r2SCAN predicts that rocksalt ScS (Fm3̄m) (at 4 GPa) has a calculated band gap of 0.00 eV. Measurements on ScS (Fm-3m) at ambient pressure find a band gap of 0 eV (a metal, no gap).

WC predicts that rock-salt SnAs (Fm-3m) (at 4.5 GPa) (remark: without LO-TO splitting) has a highest optical phonon frequency at Γ of 119 cm-1.

r2SCAN gives hcp Tc a product of resistivity and electron mean free path in the ab plane of 5.621 10⁻¹⁶ Ω m² and a bulk resistivity × MFP, c direction of 3.856 10⁻¹⁶ Ω m².

PBEsol predicts that KO₃Cl phase II (remark: without LO-TO splitting) has a highest optical phonon frequency at Γ of 924 cm-1. In the lab, KO3Cl (P21/m) shows a highest zone-centre phonon of 982 cm⁻¹ (Raman).